Task: estimate the SevenNet-0 (machine-learned potential) result for Zn2STe (P3m1).
Answer: isotropic shear modulus μ (Hill approximation) 13.74 GPa, VRH Young's modulus 37.84 GPa, elastic constant C11 69.71 GPa, elastic constant C12 44.99 GPa, elastic constant C13 35.79 GPa and elastic constant C33 89.26 GPa

Task: estimate the PBEsol result for full-Heusler MnNi2Sb.
Answer: a-axis lattice constant 5.969 Å, crystal density 9.185 g/cm^3 and average nearest-neighbor distance 2.585 Å
In experiments on it, a = 6.027 Å (L2_1 Heusler austenite).

Task: estimate the MACE-MPA-0 (machine-learned potential) result for 24R-carborundum.
Answer: V/N 10.6 Å3/atom
Experiment gives it a volume of 10.37 Å³/atom (24-layer polytype, diffraction).

Task: estimate the PET-OMAD-S (machine-learned potential) result for Mg2GeZnS4 (#99).
Answer: V/N 17.4 Å3/atom